Calculated properties

| formula | symmetry | system | method | remark | result | lab value |
|---|---|---|---|---|---|---|
| Fe₂NiPt | Pmm2 | - | r²SCAN | - | net magnetization 1.82 Bohr magnetons per atom | - |
| anatase O₂Ti | I4₁/amd | +3% biaxial strain in the (001) plane, other dimensions held | HSE | - | calculated energy band gap 3.48 eV | unstrained O2Ti (anatase, I41/amd): band gap 3.3 eV (approximate value) |
| SeTeW | - | two-dimensional (2D) nanosheet, +2.25% uniaxial strain along a shortest lattice vector, other dimensions held | CHGNet 0.3.0 (machine-learned potential) | without LO-TO splitting | top zone-centre optical mode 228 cm⁻¹ | - |
| Sn2CGe | P63mc | +2% biaxial strain in the (0001) plane, other dimensions held | MACE-MPA-0 (machine-learned potential) | - | ΔE vs. the undeformed cell 7.386 meV per atom; mean in-plane stress (negative in compression) 2.519 GPa | - |
| HfS₂Se₂Ti | C2 | on the lattice of HfSnS2Se2 | GGA-PBEsol | without LO-TO splitting | top zone-centre optical mode 401 cm⁻¹ | - |
| hcp Ir | P6₃/mmc | at 5 GPa | GGA-PBEsol | - | DOS near E_F (about ±0.2 eV) 1.120 states/eV per atom | - |
| CFe₂Se | Pmc2₁ | on the lattice of Fe2CTe | GGA-PBEsol | - | spin polarisation near the Fermi level -47.99 %; largest local spin magnetic moment μ_spin 1.271 μB | - |
| CdZn3O4 | Cm | - | GGA-PBEsol | - | mass per unit volume 6.009 g/cc; average nearest-neighbor distance ⟨d_NN⟩ 1.996 angstrom; cell parameter a 12.19 angstrom; cell parameter along the b axis 3.310 angstrom; cell parameter along the c axis 5.767 angstrom; β (conventional cell) 117.8 ° | - |
| GeMgO₂ | P4mm | - | rev-vdW-DF2 | - | effective mass of electrons 0.57 m₀ | - |
| HfSi₆Ta₂ | C222 | - | GGA-PBEsol | - | DOS near E_F (about ±0.2 eV) 0.211 states/eV per atom | - |
| Al₃GaMg₂O₈ | C2/m | - | GGA-PBE | - | shortest Ga–neighbor distance in the first coordination shell 1.967 angstrom; first-shell Ga bond distance (max.) 2.044 angstrom | - |
| AgGaSSe | I2₁2₁2₁ | - | PBE0 | - | calculated energy band gap 2.29 eV | AgGaSSe (alloy, I-42d): band gap 2.33 eV (nanostructure, UV-vis absorption edge extrapolation) |
| Ba₂Cu₃LaO₇ | Pmmm | +1.6% biaxial strain in the (001) plane | GGA-PBEsol | doubtful | DOS near E_F (about ±0.4 eV) 0.385 states/eV per atom | - |
| cubic SZn | - | +0.75% shear strain between [001] and [110] | GGA-PBEsol | - | calculated energy band gap 2.07 eV | unstrained SZn (zincblende, F-43m): band gap 3.54 eV (300 K, direct) |
| Hf₂Si₆Ti | C222 | - | DFT-LDA | - | softest optical mode frequency at q = 0 (negative if unstable) 108.6 cm⁻¹ | - |
| Al₄CN₃Ti₈ | P3̄m1 | +0.75% biaxial strain in the (10-10) plane | PET-OMat-S (machine-learned potential) | - | atomic volume 13.6 Å^3/atom | - |
| O₆SiSnZn₂ | R3 | - | r²SCAN | - | effective mass of electrons 0.28 m₀ | - |
| Cu₂LiNaTe₂ | P3̄m1 | - | GGA-PBE | - | atomic volume 21.5 Å^3/atom | - |
| PtPb2 | I4/mcm | - | r²SCAN | - | DOS near E_F (about ±0.2 eV) 0.513 states/eV per atom | - |
| S₃W | P4̄2₁m | at 0.5 GPa | GLLB-SC | - | calculated minimum direct energy gap 1.581 eV | - |
| CoGe₄IrNi₂ | Pm | - | GGA-PBEsol | - | atomic volume 13.7 Å^3/atom | - |
| AuCdPdPt | P2/m | - | GGA-PBEsol | - | shortest Au–neighbor distance in the first coordination shell 2.819 angstrom; first-shell Au bond distance (max.) 2.888 angstrom | - |
| GeTa | I4̄m2 | - | PBE+SOC | - | atomic volume 18.1 Å^3/atom | - |
| Al₄SSeTe₂ | P31m | - | r2SCAN+D3(BJ) | doubtful: it includes the strain energy of another functional's geometry | heat of formation -0.62 eV atom⁻¹ | - |
| HfO2 | P42/nmc | +1% uniaxial strain along [001], other dimensions held | GGA-PBE | - | ΔE vs. the undeformed cell 0.770 meV per atom; uniaxial stress (tension positive) 2.613 GPa | - |
| MnNi₉Pt₂ | P4/mmm | - | PET-OMat-S (machine-learned potential) | - | heat of formation -0.08 eV atom⁻¹ | - |
| alpha-BMo | - | - | rev-vdW-DF2 | - | atomic volume 10.3 Å^3/atom | volume 10.23 Å³/atom (diffraction) |
| WMoO6 | Cmm2 | -1.5% uniaxial strain along [001] | r²SCAN | - | cell parameter a 10.78 angstrom; cell parameter along the b axis 10.81 angstrom; cell parameter along the c axis 3.854 angstrom; mass per unit volume 5.559 g/cc; average nearest-neighbor distance ⟨d_NN⟩ 1.775 angstrom; shortest Mo–neighbor distance in the first coordination shell 1.736 angstrom | - |
| Cr₃Ga | Pm3̄n | - | GGA-PBE | - | heat of formation -0.04 eV atom⁻¹ | formation enthalpy -47.1 kJ/mol (give or take 0.019, by high-temperature direct synthesis calorimetry) |
| CrOPdSe | Pm | - | SevenNet-0 (machine-learned potential) | doubtful: it relaxed to a cell whose proportions differ from the given one's by over 8% | atomic volume 15.7 Å^3/atom | - |
| IrO₃Ti | R3c | - | MACE-MPA-0 (machine-learned potential) | - | atomic volume 10.6 Å^3/atom | - |
| AuO₂ | P4₂/mnm | - | PBE+D3(BJ) | - | DOS near E_F (about ±0.2 eV) 0.313 states/eV per atom; ΔE relative to Cmcm -105.7 meV per atom | - |